compound & symmetry & case & functional & cell volume per atom [Å3/atom] & experimental value \\
\hline
In$_4$AgNi & P4/mmm & - & BLYP & 25 & - \\
SnGa$_2$Zn$_2$ & P$\bar{3}$m1 & - & DFT (PBEsol) & 20 & - \\
SnTaHf$_2$ & Cmcm & - & HSE06 hybrid DFT & 21 & - \\
ZrLi$_2$Na$_2$O$_4$ & C2/m & - & DFT-LDA & 12 & - \\
2H-tungsten diselenide & - & - & PET-OMAD-S+D3(BJ) (machine-learned potential) & 19 & volume = 20.15 Å³/atom (diffraction) \\
Nb$_2$Se$_3$Te & P$\bar{6}$m2 & - & SCAN+rVV10 & 23 & - \\
Cu2HgSnS4 & I-42m & - & r2SCAN meta-GGA & 21 & - \\
Zn$_3$Mg$_2$O$_5$ & I$\bar{4}$m2 & at a pressure of 6 GPa & r2SCAN meta-GGA & 11 & - \\
TiTaSb & I4/mmm & - & r2SCAN meta-GGA & 19 & - \\
AlFeMnW & F$\bar{4}$3m & (001) biaxial strain, ε = +2% & HSE06 hybrid DFT & 12 & - \\
HSbS2 & C2/m & +1.6% biaxial strain in the (010) plane & r2SCAN+D3(BJ) & 22 & - \\
AlCoIrNb & F$\bar{4}$3m & - & DFT-LDA & 14 & - \\